Simulation summary

ReFe4 (I4/mmm); DFT (PBEsol) (remark: without LO-TO splitting); highest-frequency Γ mode without LO–TO splitting: 312 1/cm
ordered Sn0.25Ge0.125Si0.625 (P3m1), (0001)-plane biaxial strain: -0.8%; hybrid DFT (HSE06) (remark: without LO-TO splitting); highest-frequency Γ mode without LO–TO splitting: 472 1/cm
Ti4WNi3 (P4/mmm); DFT (r2SCAN) (remark: without LO-TO splitting); highest-frequency Γ mode without LO–TO splitting: 319 1/cm
Ba2Ag2S2Se (C2/m); DFT (r2SCAN) (remark: without LO-TO splitting); highest-frequency Γ mode without LO–TO splitting: 231 1/cm
ordered GaP0.25As0.25Sb0.5 (R3m), under 3 GPa; DFT (r2SCAN) (remark: without LO-TO splitting); highest-frequency Γ mode without LO–TO splitting: 369 1/cm
IrGa (P63/mmc); DFT (PBEsol) (remark: without LO-TO splitting); highest-frequency Γ mode without LO–TO splitting: 333 1/cm
ordered AsSbS1.5Se1.5 (R3m); rVV10 (remark: without LO-TO splitting); highest-frequency Γ mode without LO–TO splitting: 271 1/cm
GaSb (P42/mnm); DFT (PBEsol) (remark: without LO-TO splitting); highest-frequency Γ mode without LO–TO splitting: 231 1/cm [measured: GaSb (zinc blende, F-43m): highest zone-centre phonon 225.6 cm⁻¹ (Raman scattering)]
ordered In0.25Ga0.5Al0.25Sb (Pmm2); DFT (r2SCAN) (remark: without LO-TO splitting); highest-frequency Γ mode without LO–TO splitting: 325 1/cm
Zn4Cu2Ga (I4/mmm); DFT (PBEsol) (remark: without LO-TO splitting); highest-frequency Γ mode without LO–TO splitting: 258 1/cm
B2 nickel monoaluminide, -2% strain applied along the [110] axis; DFT (r2SCAN) (remark: without LO-TO splitting); highest-frequency Γ mode without LO–TO splitting: 326 1/cm
W2N (P63/mmc), +4.5% biaxial strain in the (10-10) plane, other dimensions held; DFT (r2SCAN) (remark: without LO-TO splitting); highest-frequency Γ mode without LO–TO splitting: 457 1/cm
ordered Cd0.25Hg0.75Te (P-4m2); DFT (r2SCAN) (remark: without LO-TO splitting); highest-frequency Γ mode without LO–TO splitting: 144 1/cm
ordered In0.5Al0.5As0.5Sb0.5 (Pmm2); B3LYP (remark: without LO-TO splitting); highest-frequency Γ mode without LO–TO splitting: 335 1/cm
NiPt2Au9 (C2/m), (001)-plane biaxial strain: -1.5%; PET-OMat-S (machine-learned potential) (remark: without LO-TO splitting); highest-frequency Γ mode without LO–TO splitting: 163 1/cm
Cu3AgCl4 (I-42m), (001)-plane biaxial strain: -0.8%; DFT (r2SCAN) (remark: without LO-TO splitting); highest-frequency Γ mode without LO–TO splitting: 244 1/cm
D022 NbPd3 (I4/mmm), shear strain of +3.6% between the [110] and [001] directions; DFT (PBEsol) (remark: without LO-TO splitting); highest-frequency Γ mode without LO–TO splitting: 212 1/cm
Pb3SnS2Se2 (Cmmm); DFT-LDA (remark: without LO-TO splitting); highest-frequency Γ mode without LO–TO splitting: 218 1/cm
ordered AsSeBr0.75Cl0.25 (Cm); r2SCAN+D3(BJ) (remark: without LO-TO splitting); highest-frequency Γ mode without LO–TO splitting: 277 1/cm
Au7Cu (Fmmm); PET-OMAD-S (machine-learned potential) (remark: without LO-TO splitting); highest-frequency Γ mode without LO–TO splitting: 157 1/cm
ordered ScZn2Al0.5Ga1.5 (C222), same cell size and shape as Y2Zn4AlGa3; PET-OMat-S (machine-learned potential) (remark: without LO-TO splitting); highest-frequency Γ mode without LO–TO splitting: 286 1/cm
ordered Zn0.5Cd0.5S0.5Se0.5 (Cm), +1% (001) biaxial strain, out-of-plane dimension fixed; DFT (r2SCAN) (remark: without LO-TO splitting); highest-frequency Γ mode without LO–TO splitting: 290 1/cm
calcium hexafluorotitanate (CaTiF6) (Fm-3m); DFT (r2SCAN) (remark: without LO-TO splitting); highest-frequency Γ mode without LO–TO splitting: 655 1/cm
ZrTe2 (R-3m), -2.4% uniaxial strain along [11-20]; r2SCAN+D3(BJ) (remark: without LO-TO splitting); highest-frequency Γ mode without LO–TO splitting: 219 1/cm